Calculated properties

Within HSE06, Co2 Cu1 In4 Ni1 [Pmm2] (remark: doubtful) is found to have a volume per atom of 16.4 Å3/atom.

ordered MoSi0.5Ge1.5 [Amm2] was studied in PBEsol, where its volume per atom equals 14.4 Å3/atom.

Within PET-MAD-S 1.6+D3(BJ) (machine-learned potential), FrCsPtH2 [P4/nmm] (4 + 4 superlattice) is found to have a volume per atom of 26.5 Å3/atom.

Cr1 Mn1 Ti4 [Cmme] (superlattice, 2/2 stacking) was studied in PBEsol, where its volume per atom equals 14.3 Å3/atom.

Within PET-OMat-S (machine-learned potential), Hf1 Lu1 Mn1 Ni2 [Pmmm] (superlattice, 1/1 stacking) is found to have a volume per atom of 16.4 Å3/atom.

Within r2SCAN, MgSiSb2 [I-42d] is found to have a volume per atom of 30.2 Å3/atom.

Co2 Ni3 Pt1 [Amm2] was studied in PBEsol, where its volume per atom equals 11.3 Å3/atom.

Hf1 S8 Sn2 Zr1 [P2_1/m] (superlattice, 2/2 stacking) was studied in rev-vdW-DF2, where its volume per atom equals 22.8 Å3/atom.

Within HSE06, As1 Cr1 Mn1 P1 [Pm] (superlattice, 1/1 stacking) (remark: doubtful: it relaxed to a cell whose proportions differ from the given one's by over 8%) is found to have a volume per atom of 16.7 Å3/atom.

Na1 Sb1 Sr1 [F-43m] was studied in r²SCAN+D3(BJ), where its volume per atom equals 36.4 Å3/atom.

Within HSE06, BaTiS3 [Pm-3m] is found to have a volume per atom of 22.1 Å3/atom. In the lab, BaTiS3 (P63/mmc) shows a volume of 22.92 Å³/atom (diffraction).

Br1 Cl1 H2 O2 Sr2 [P3m1] was studied in MACE-MPA-0 (machine-learned potential), where its volume per atom equals 20.1 Å3/atom.

Within HSE06, Mo2 P1 Si1 [P2_1/c] (superlattice, 2/2 stacking) is found to have a volume per atom of 14.4 Å3/atom.

In1 Sc3 Se6 [R3] was studied in PET-OMat-S (machine-learned potential), where its volume per atom equals 25.1 Å3/atom.

Pd2AlCu [P4/mmm] (1 + 1 superlattice) was studied in HSE06, where its volume per atom equals 13.7 Å3/atom.

Within HSE06, Pb3 S1 Se1 Sn3 Te4 [Pm] (superlattice, 1/1 stacking) is found to have a volume per atom of 31.7 Å3/atom.